Simulation summary

lime (CaO)
functional: PET-OMAD-S (machine-learned potential)
ν (Hill average): 0.218
aggregate compressional wave velocity VP: 7.839 km s⁻¹
polycrystalline shear wave velocity: 4.705 km s⁻¹
Debye temperature ΘD from the average sound velocity: 650.2 K
experiment: Poisson's ratio 0.21 (polycrystal, 298 K), longitudinal speed of sound 7.933 km/s (rock salt, 273 K, Hill average of single-crystal constants, ultrasonic pulse), transverse speed of sound 4.812 km/s (lime, polycrystal, 298 K, 98% dense, ultrasonic interferometry), Debye temperature 654 K (lime, from elastic constants)

rock-salt lanthanum antimonide (space group Fm-3m)
functional: DFT (PBEsol)
ν (Hill average): 0.269
aggregate compressional wave velocity VP: 3.929 km s⁻¹
polycrystalline shear wave velocity: 2.209 km s⁻¹
Debye temperature ΘD from the average sound velocity: 226.9 K
experiment: Debye temperature 190 K (NaCl type, single crystal)

NaCl-type calcium sulphide
functional: DFT (PBEsol)
ν (Hill average): 0.222
aggregate compressional wave velocity VP: 6.632 km s⁻¹
polycrystalline shear wave velocity: 3.963 km s⁻¹
Debye temperature ΘD from the average sound velocity: 463.7 K

rock-salt sodium fluoride
functional: DFT (PBE)
ν (Hill average): 0.231
aggregate compressional wave velocity VP: 5.620 km s⁻¹
polycrystalline shear wave velocity: 3.323 km s⁻¹
Debye temperature ΘD from the average sound velocity: 464.7 K
experiment: Poisson's ratio 0.236 (isotropic average of measured elastic constants), longitudinal speed of sound 5.666 km/s (isotropic speed), transverse speed of sound 3.33 km/s (isotropic speed), Debye temperature 492 K (cubic, single crystal)